compound & space group & system & theory & remark & result & experiment \\
\hline
tetragonal Sr3Sc2O5S & P4/mmm & - & r2SCAN & - & formation enthalpy -3.27 eV atom⁻¹ & - \\
monoclinic CsRbThGeS4 & P2/m & - & MACE-MPA-0 (machine-learned potential) & - & bulk modulus B 37 GPa & - \\
trigonal Bi2H2ClI3 & P3m1 & - & LDA & without LO-TO splitting & highest phonon wavenumber at q = 0 (without LO–TO splitting) 760 cm⁻¹ & - \\
tetragonal SrZn2Al2 & I4/mmm & - & r2SCAN & - & room-temperature resistivity 10.6 μΩ·cm & - \\
monoclinic Ga2Al3P5 & C2 & - & r2SCAN & - & bulk modulus B 90 GPa & - \\
tetragonal YRhCuSi2 & I-4m2 & - & HSE06 & - & bulk modulus B 141 GPa & - \\
tetragonal Sc2InAlN4 & P4mm & - & HSE06 & - & calculated bandgap energy 1.29 eV & - \\
orthorhombic LaCo3Pd2 & Cmmm & -3% [010] uniaxial strain, lateral dimensions fixed & r2SCAN & without LO-TO splitting & highest phonon wavenumber at q = 0 (without LO–TO splitting) 301 cm⁻¹ & - \\
tetragonal Be3ZnO4 & I-42m & - & PBEsol & - & mean atomic volume 7.9 Å³ per atom & - \\
tetragonal AuIn4AlTe8 & P-42m & constrained to the AgIn4AlTe8 lattice & HISS & - & calculated bandgap energy 1.27 eV & - \\
rhombohedral ZrTi2NbN4 & R3m & constrained to the ZrTi2VN4 lattice & PBEsol & - & calculated bandgap energy 0.00 eV & - \\
21R-SiC & R3m & - & PBEsol & - & calculated bandgap energy 1.74 eV & band gap = 2.86 eV (21R, exciton energy gap, at 4.2 or 6 K) \\
cubic CsRbAuI & F-43m & - & PET-MAD-S 1.6+D3(BJ) (machine-learned potential) & - & lowest zone-center optical phonon frequency (negative if imaginary) 42.98 cm⁻¹ & - \\
monoclinic InAlCl6 & C2 & under biaxial strain of +1% in the (001) plane & vdW-DF-cx & - & calculated smallest direct gap 3.503 eV & - \\
cubic Ti3As4 & I-43d & - & LDA & - & electronic density of states near the Fermi level (within about 0.4 eV) 0.530 states/eV per atom & - \\
rhombohedral Hg4CdS5 & R3m & - & Stillinger-Weber (force field) & - & lowest zone-center optical phonon frequency (negative if imaginary) 33.77 cm⁻¹ & - \\
tetragonal Al5As2Sb3 & I-4m2 & under biaxial strain of -1% in the (001) plane & r2SCAN & - & length of lattice vector a 4.189 Å; unit-cell edge length c 30.16 Å; ρ_calc 4.078 g/cc; mean distance to the closest neighbouring atom 2.556 Å; shortest As–X distance (X in the first shell) 2.502 Å; longest As bond length in the first coordination shell 2.503 Å & - \\
orthorhombic TaW3Ni2 & Fmm2 & - & MACE-MPA-0 (machine-learned potential) & - & formation enthalpy -0.03 eV atom⁻¹ & - \\
tetragonal BaCaF4 & I4_1/amd & constrained to the SrCaF4 lattice & HSE06 & - & calculated smallest direct gap 9.520 eV & - \\
WRh4 & I4/mmm & - & HSE06 & - & formation enthalpy -0.11 eV atom⁻¹ & - \\
C2BrNO & P-1 & at 3 GPa & rVV10 & without LO-TO splitting & highest phonon wavenumber at q = 0 (without LO–TO splitting) 2215 cm⁻¹ & - \\
orthorhombic ZrGe (zirconium monogermanide) & Cmcm & under biaxial strain of -1.5% in the (001) plane & HSE12 & without LO-TO splitting & highest phonon wavenumber at q = 0 (without LO–TO splitting) 265 cm⁻¹ & - \\
tetragonal HfTiInAl & P4mm & - & r2SCAN & - & room-temperature resistivity 21.0 μΩ·cm & - \\
trigonal Zn6S3Se2Te & P3m1 & under biaxial strain of +1.5% in the (0001) plane & HSEsol+SOC & - & calculated smallest direct gap 0.979 eV; total energy per atom referenced to zero strain 4.159 meV atom⁻¹; direction-averaged in-plane stress σip (positive for tension) 1.997 GPa & - \\
tetragonal AgCuIn & I4mm & (100) plane strained biaxially by -4.5%, remaining dimensions unchanged & r2SCAN & - & calculated bandgap energy 0.00 eV & - \\
InGa5As3Sb3 & P3m1 & +2.4% biaxial strain in the (0001) plane, other dimensions held & PBEsol & - & calculated bandgap energy 0.00 eV & - \\
cubic LiBeP & F-43m & - & LDA & - & elastic stiffness constant C44 60.97 GPa; Hill-averaged Poisson ratio 0.197; polycrystalline longitudinal elastic wave velocity vl 8.969 km s⁻¹; S-wave velocity of the polycrystalline material 5.509 km s⁻¹; Debye temperature from elastic constants 781.9 K & - \\
hexagonal Si5C & P-6m2 & under uniaxial strain of -2% in the [1-100] direction & MEAM (force field) & without LO-TO splitting & highest phonon wavenumber at q = 0 (without LO–TO splitting) 857 cm⁻¹ & - \\
orthorhombic SiH3I & Pmn2_1 & pressurized to 3 GPa & CHGNet 0.3.0+D3(BJ) (machine-learned potential) & - & mean atomic volume 14.3 Å³ per atom & SiH3I (P21/c) at ambient pressure: volume = 19.59 Å³/atom (diffraction) \\
cubic KSrP & F-43m & - & LDA & - & Hill-averaged Poisson ratio 0.293; polycrystalline longitudinal elastic wave velocity vl 4.381 km s⁻¹; S-wave velocity of the polycrystalline material 2.369 km s⁻¹; Debye temperature from elastic constants 249.1 K & - \\
Hf2Zr2CN3 & Pmmm & - & HSE06 & doubtful: it includes the strain energy of another functional's geometry & formation enthalpy -1.72 eV atom⁻¹ & - \\
tetragonal Hf4IrAu & P4/mmm & under uniaxial strain of +2% in the [001] direction & HSE06 & without LO-TO splitting & highest phonon wavenumber at q = 0 (without LO–TO splitting) 183 cm⁻¹ & - \\